Simulation summary

r2SCAN+rVV10 gives BaGa2Ge2 in I4/mmm a formation enthalpy of -0.41 eV/atom.
DFT (r2SCAN) gives ScCuSi in P6$_{3}$/mmc a calculated E$_{g}$ of 0.00 eV.
r2SCAN+rVV10 predicts that AgBi(IO3)4 in Cc has a theoretical density of 6.10 g/cm^3, an energy relative to competing phases of 2 meV per atom and a cohesion energy of 3.07 eV/atom.
r2SCAN+rVV10 predicts that γ-stannous fluoride has a calculated Kane energy at the minimum direct band gap of 2.70 eV.
hybrid DFT (HSE06) predicts that selenium dioxide in P2$_{1}$2$_{1}$2$_{1}$ has a calculated minimum direct energy gap of 4.82 eV.
r2SCAN+rVV10 gives AcCuSb$_{2}$ in P4/nmm a formation enthalpy of -0.81 eV/atom.
DFT (r2SCAN) gives BaSn$_{4}$O$_{2}$(BO$_{3}$)$_{2}$ in C2/c a formation enthalpy of -1.98 eV/atom.
r2SCAN+rVV10 predicts that Y$_{2}$PdTe$_{6}$ in C2/m has a volume per atom of 32.3 Å3/atom.
DFT (r2SCAN) gives Rb5TaCu2P4 in P21/c a formation enthalpy of -0.48 eV/atom.
DFT (r2SCAN) predicts that Lu$_{2}$IrPd in P4/mmm has a theoretical density of 13.98 g/cm^3, a cohesion energy of 5.96 eV/atom and a Fermi-level density of states of 0.511 per eV per atom.
r2SCAN+rVV10 predicts that RaPbHf$_{2}$S$_{6}$ in R3 (remark: without LO-TO splitting) has an ω$_{max}$(Γ) of 439 cm⁻¹.
PBEsol, quasi-harmonic to first order gives Zr$_{3}$C$_{2}$ in Fddd an orientationally averaged linear TEC α at T = 300 K (GGA-PBEsol) of 4.9 ppm/°C, an average linear thermal expansion coefficient from 300 to 1000 K calculated with PBEsol of 5.9 ppm/°C, a PBEsol Grüneisen parameter γ at 300 K of 1.11 and an α$_{V}$ B$_{T}$ (300 K, PBEsol) of 2.40 MPa/K.
DFT (r2SCAN) predicts that BaBeGeO4 in I-4 has a volume per atom of 14.6 Å3/atom.
DFT (r2SCAN) predicts that Ru$_{3}$Al$_{2}$B$_{2}$ in Cmmm has a TDDFT reflectance at 58.4 nm of 26.5 %, a TDDFT reflectance at 30.4 nm of 1.01 %, a TDDFT absorption depth at 58.4 nm of 7.1 nm and a TDDFT absorption depth at 30.4 nm of 22.7 nm.
r2SCAN+rVV10 gives SrBeSi in P$\bar{6}$m2 a volume per atom of 21.4 Å3/atom.
r2SCAN+rVV10 predicts that CsSr(N$_{3}$)Cl$_{2}$ in Pm has a formation enthalpy of -1.38 eV/atom.
DFT (r2SCAN) predicts that YRu$_{2}$Ge$_{2}$ in I4/mmm has a width of the photon-energy range with indefinite permittivity of 0.00 eV, a chroma C* of 4, a CIELAB lightness of 72, a red–green coordinate a* of 1, a b* of 4 and a smallest principal plasma frequency ħω_p of 3.77 eV.
DD-r2SCANH with spin-orbit coupling predicts that LaAgO$_{2}$ in R$\bar{3}$m has an excess of the smallest direct bandgap over the fundamental bandgap at the DD-r2SCANH level of 0.00 eV.
DFT (r2SCAN) predicts that Hf$_{2}$Nb$_{3}$ in I4/mmm has a theoretical density of 10.77 g/cm^3, an energy relative to competing phases of 97 meV per atom, a cohesion energy of 6.31 eV/atom and a Fermi-level density of states of 1.65 per eV per atom.
DFT (r2SCAN) predicts that TiIrGe in Pnma has a theoretical density of 11.36 g/cm^3, an energy relative to competing phases of -74 meV per atom, a cohesion energy of 5.99 eV/atom and a Fermi-level density of states of 0.77 per eV per atom.
DFT (r2SCAN) predicts that ScAuSi in F$\bar{4}$3m has a volume per atom of 19.4 Å3/atom. Experimentally, ScAuSi (P-6m2) has a volume of 17.42 Å³/atom (diffraction).
PBEsol, at 300 K with vibrations predicts that Na3NdBi2 in P-3m1 has a V(300 K) from PBEsol including phonons of 29.09 Å3/atom.
hybrid DFT (HSE06) predicts that Ca$_{2}$CSb in I4/mmm has a calculated E$_{g}$ of 1.11 eV.
r2SCAN+D4, from the optical spectrum gives HfGeTe in P4/nmm a ħω_p (Drude) of 2.84 eV.
DFT (r2SCAN) predicts that LiCd$_{2}$Cl$_{5}$ in P3m1 has an ion-clamped dielectric constant of 3.07.
PBEsol+DMFT at 600 K predicts that tetragonal La-1111 (double counting: following, kelvin: 600) has a spectral weight on magnetic ions normalised to the total at the poorer edge of the DMFT energy gap, assigned 0 if there is no gap or a broad band sets it of 0.0 %.
r2SCAN+rVV10 gives Zn5Sb2Br4 in I-4 a formation enthalpy of -0.54 eV/atom.
r2SCAN, from the optical spectrum predicts that Na$_{7}$CdBC$_{57}$ in P1 (wavelength: 633, thickness: 10) has a ħω_p (Drude) of 2.95 eV.
r2SCAN+rVV10 predicts that CsTa3Te3 in Cmcm, #63 has a formation enthalpy of -0.51 eV/atom.
r2SCAN+rVV10 predicts that hexagonal silver oxide (remark: the magnetic order is undecided) has a maximum local magnetic moment of 0.24 μ_B, a magnetic polarization J of 0.10 T, an abs((N_↑ − N_↓)/(N_↑ + N_↓)) at E$_{F}$ of 43 % and an energy of the lowest non-ferromagnetic order relative to the ferromagnetic state of 3 meV per magnetic atom.
DFT (r2SCAN) gives CaNi2Pt3 in P6/mmm a volume per atom of 16.4 Å3/atom.
r2SCAN+rVV10 gives K2CuVO5 in P21/m a theoretical density of 3.07 g/cm^3, an energy relative to competing phases of 60 meV per atom and a cohesion energy of 4.72 eV/atom.